Computed values

CoIrNiRuSi₈ in Pmm2 was studied in PBE, where its electronic density of states near the Fermi level (within about 0.4 eV) equals 0.358 states/eV per atom.
HfZrW4 in F-43m (+4.5% biaxial strain in the (001) plane) was studied in MACE-MPA-0 (machine-learned potential), where its average volume per atom equals 19 Å³/atom.
Within GFN1-xTB (tight binding), TaNbW2Se8 in P-6m2 (-1.5% uniaxial strain along [11-20], other dimensions held) is found to have an electronic density of states near the Fermi level (within about 0.4 eV) of 0.527 states/eV per atom, an E(ε) − E(0) of 1.677 meV per atom and a stress along the uniaxial loading direction (positive for tension) of -1.928 GPa.
GaBNP in P3m1 (at 2 GPa) was studied in r2SCAN+rVV10, where its calculated band gap equals 0.0 eV.
Within PET-MAD-S 1.6 (machine-learned potential), Ge5SiN8 in F-43m is found to have a bulk modulus B_0 of 256 GPa.
HfS₈Ti₂Zr in Cmm2 (+2% biaxial strain parallel to (001), zero out-of-plane strain) was studied in PBE, where its avg. NN distance r_NN equals 2.407 angstrom, its shortest S nearest-neighbour distance equals 2.324 angstrom and its distance from sulfur to the furthest atom in its first coordination sphere equals 2.659 angstrom.
Within PBE+U, Ca2FeCoO5 in Cc is found to have an average volume per atom of 13 Å³/atom. When Ca2FeCoO5 (Pbcm) is measured, the volume is 12.24 Å³/atom (293 K, diffraction).
Within LDA, Ag₂O₄SnZn in P3̄m1 is found to have a calculated band gap of 0.0 eV.
Within PBEsol, HfN₄V₃ in Pm3̄m is found to have a formation enthalpy of -1.2 eV per atom.
Within GW (G₀W₀@PBE), fluorite O₂Ti in Fm3̄m is found to have a calculated E_g^dir of 2.803 eV. Measurements on O2Ti (anatase, I41/amd) find a smallest direct gap of 3.5 eV.
Within PBEsol, InGaN2 in P3m1 is found to have an average volume per atom of 13 Å³/atom.
Within PBE, P₄TlY₃Zn in P4̄3m is found to have a conduction-band effective mass of 0.67 m0.
B₃Fe₂W in Cmcm was studied in SevenNet-l3i5 (machine-learned potential), where its formation enthalpy equals -0.4 eV per atom.
Within PBE, an isolated sheet of ordered As₂S₀.₅Se₂.₅ is found to have an ionization potential (IP) of 5.3 eV.
Within PBE, wurtzite InN (-2.25% biaxial strain parallel to (0001), zero out-of-plane strain) (remark: without LO-TO splitting) is found to have a highest optical phonon frequency at Γ of 577 1/cm. Experiment gives InN (F-43m) a highest zone-centre phonon of 457 cm⁻¹ (film, Raman scattering).
Within PBEsol, HfSi₄TiV₂ in Pm is found to have an average volume per atom of 14 Å³/atom.
Au2MnSnS4 in I-42m was studied in PBEsol, where its crystallographic density D_x equals 6.460 g cm⁻³, its avg. NN distance r_NN equals 2.391 angstrom, its cell parameter a equals 5.617 angstrom, its length of lattice vector c equals 11.34 angstrom and its Au-site bond length averaged over the 4 nearest neighbours equals 2.469 angstrom.
Within PBE, GeN₂OSi in Cm (uniaxial strain ε = +2% along [010]) is found to have an E(ε) − E(0) of 3.332 meV per atom and a stress along the uniaxial loading direction (positive for tension) of 4.265 GPa.
ordered Sn₀.₂Si₀.₈C in Cm was studied in PBE, where its cell parameter a equals 10.59 angstrom, its unit-cell edge length b equals 3.186 angstrom, its length of lattice vector c equals 7.831 angstrom, its crystallographic density D_x equals 4.203 g cm⁻³, its avg. NN distance r_NN equals 1.915 angstrom and its cell angle beta (conventional cell) equals 119.4 degrees.
rock-salt GeSe was studied in PBEsol, where its crystallographic density D_x equals 5.850 g cm⁻³, its avg. NN distance r_NN equals 2.781 angstrom, its cell parameter a equals 5.563 angstrom and its Se-site bond length averaged over the 6 nearest neighbours equals 2.781 angstrom. When it is measured, a = 5.73 Å (high-temperature cubic B1). When GeSe (orthorhombic, Pnma) is measured, the density is 5.52 g/cm³.
Sr2InPO6 in P4/mmm was studied in PBEsol (remark: doubtful: the gap is so narrow that the bands may be crossed or inverted), where its calculated E_g^dir equals 1.865 eV.
Within PBEsol, ordered Li₃Cd₀.₅Zn₀.₅ in R3̄m ((0001) plane strained biaxially by -2.4%) is found to have an electronic density of states near the Fermi level (within about 0.2 eV) of 0.427 states/eV per atom, an E(ε) − E(0) of 3.973 meV per atom and a mean in-plane stress σ_∥ (positive = tensile) of -1.463 GPa.
Within PET-OMAD-S (machine-learned potential), GaP₅Sr₆ in P6₃/mcm is found to have a single-crystal elastic constant C44 of 20.54 GPa, a Poisson's ratio (Voigt–Reuss–Hill average) of 0.240, a v_L (polycrystal) of 4.455 km/s, a transverse sound velocity v_t of the polycrystalline aggregate of 2.604 km/s and a Θ_D (elastic) of 273.8 K.
Within LDA, Mg2CdZn2O5 in R3m (+2.25% biaxial strain in the (10-10) plane, other dimensions held) is found to have a conduction-band effective mass of 0.16 m0.
Within PBE, Hf₃NbO₈ in P4̄m2 (+2% biaxial strain parallel to (001), zero out-of-plane strain) (remark: doubtful: the average over energy may be far from the value at the Fermi level itself, and can even change the other way) is found to have an electronic density of states near the Fermi level (within about 0.4 eV) of 0.255 states/eV per atom.
Within rigid-ion Morse (force field), Mg3ZnO4 in R-3m (-1% uniaxial strain along [11-20]) is found to have an average volume per atom of 9 Å³/atom.
fluorite-type O₂Si was studied in PBE+D3, where its energy per atom referenced to the P212121 structure equals 1019 meV per atom.
Within LAK, N₃Nb₂V in Immm is found to have an electronic density of states near the Fermi level (within about 0.2 eV) of 0.394 states/eV per atom, a DOS spin polarization near E_F of 20.79 % and a largest single-site spin moment (m_max) of 1.887 Bohr magnetons.
Within PBEsol, C₃Hf₄N in Pm3̄m is found to have a formation enthalpy of -1.3 eV per atom.
Al₃N₂P in P3m1 was studied in PBEsol, where its crystallographic density D_x equals 2.928 g cm⁻³, its avg. NN distance r_NN equals 1.990 angstrom, its cell parameter a equals 3.331 angstrom and its length of lattice vector c equals 16.52 angstrom.
BaFeO₁₀V₃ in P1̄ was studied in PBE+U, where its formation enthalpy equals -2.4 eV per atom.
Within PBEsol, In2CO in P-6m2 is found to have an average volume per atom of 16 Å³/atom.